Measurements on PtS2 (P-3m1) find an optical gap of 1.6 eV (nanostructure, 1 layer). rev-vdW-DF2 predicts that a 2D slab of 1T-PtS2 (1 layer) has a calculated band gap of 1.78 eV. PBE gives a neutral N vacancy in Mn2NH [R-3m, rhombohedral] (28-atom cell, from the pure elements) a formation energy of 0.77 eV. EAM (force field) predicts that the (10-10) surface plane of L11 CoPt (6.2 Å film) has a surface energy of 2.59 J/m2. PBEsol predicts that the (001) surface of diamond cubic Si [Fd-3m] (16.3 Å film, hydrogen-capped) has an ionization potential of 4.84 eV. PBE0@PBE gives the (110) surface plane of MgCdSe2 [I-42d, tetragonal] (4.2 Å film) an ionization potential of 7.07 eV. r2SCAN predicts that a neutral C interstitial in W2C [Pbcn] (24-atom cell, W-rich) has a formation energy of 1.79 eV. MACE-MPA-0 (machine-learned potential) gives ScInSiGeO7 [P1, triclinic] a shear modulus (Hill average) of 54.54 GPa, a Young's modulus (Hill average) of 144.7 GPa, a highest zone-centre vibration of the computed cell of 1004 cm⁻¹ and an energy of mixing from ScInSi2O7 and ScInGe2O7 in the C2 structure of 4.543 meV/atom. r2SCAN predicts that InBiGaAlSb4 [I-4] has a formation energy of -0.04 eV/atom. PBEsol gives a (10-10)-cut slab of ZnTe (about 7 Å thick) an ionization potential of 5.22 eV. PBEsol predicts that the (11-20) surface plane of FePt [R-3m, rhombohedral] (5.4 Å film) has a mean distance to the nearest neighbour of 2.532 Å, a distance between the film's outermost nuclei of 3.902 Å and a shortest distance between two atoms of 2.496 Å. PBE predicts that a (001) film of MgAg2 (about 10 Å thick ({0001} on the underlying hexagonal axes)) has a density of states within about 0.2 eV of the Fermi level of 0.307 states/eV per atom. SevenNet-l3i5+D3(BJ) (machine-learned potential) gives a 2D slab of 3R-GaSe (1 layer) a cleavage energy of 0.31 J/m2.